DFT results

[DFT (PBEsol)] In3Ga2Sb4As (space group Imm2): volume per atom = 30.9 Å^3/atom
[DFT (PBEsol)] ordered Sn0.5Ge0.5Se0.5S1.5 (space group P1): unit-cell edge length a = 5.685 Å, lattice parameter b = 5.787 Å, c = 6.229 Å, ρ_calc = 3.861 g/cm³, mean nearest-neighbour distance = 2.286 Å
[DFT (PBEsol)] ordered AgAlSe0.5S1.5 (space group C2), (001) plane strained biaxially by +3%: m_h* (harmonic average over directions) = 0.542 m0, strain energy per atom = 9.576 meV atom⁻¹, average in-plane stress (tensile positive) = 2.423 GPa
[PBE0] Sn3SeTe2 (space group P-3m1) (remark: doubtful: the step to a band edge, which was taken from another method's bands, may not hold here): calculated E_gap = 0.33 eV
[PBE+D3(BJ)] AgInNF (space group P3m1) (remark: doubtful): c = 6.088 Å
[PBE+D3(BJ)] MgZnCl4 (space group C2/m), -1.6% biaxial strain in the (100) plane: unit-cell edge length a = 12.03 Å, lattice parameter b = 3.532 Å, c = 6.111 Å, ρ_calc = 3.004 g/cm³, mean nearest-neighbour distance = 2.466 Å, shortest Cl–neighbor distance in the first coordination shell = 2.462 Å
[DFT (PBEsol)] stishovite (silica): conduction-band effective mass = 0.43 m0 [observed: SiO2 (amorphous): electron mass 0.5 m_e (film, tunnelling effective mass, thermally grown thin oxide, Fowler-Nordheim tunnelling)]
[r2SCAN meta-GGA] VWC2 (space group Pmm2), at the lattice parameters of TaWC2: mean nearest-neighbour distance = 2.226 Å, average distance from the V site to its 6 nearest neighbors = 2.237 Å
[rev-vdW-DF2] ordered Sn0.5Ge0.5Se (space group Cmc21), +2.4% biaxial strain in (100), no Poisson relaxation: mean nearest-neighbour distance = 2.682 Å, shortest Se–neighbor distance in the first coordination shell = 2.607 Å, maximum first-shell Se–neighbour separation r_max = 3.492 Å
[DFT (PBE)] ordered Zn0.25Cd0.75O (space group P-43m), (001) plane strained biaxially by -1%: calculated E_gap = 0.00 eV [observed: unstrained Zn0.25Cd0.75O (alloy, Fm-3m): optical gap 2.8 eV]
[DFT (PBEsol)] spinel cadmium indate: volume per atom = 13.9 Å^3/atom [observed: volume 13.75 Å³/atom (diffraction)]
[DFT (PBEsol)] CsAuTe (space group Pmma), (001) plane strained biaxially by -1.2% (remark: doubtful): ε_s = 10.1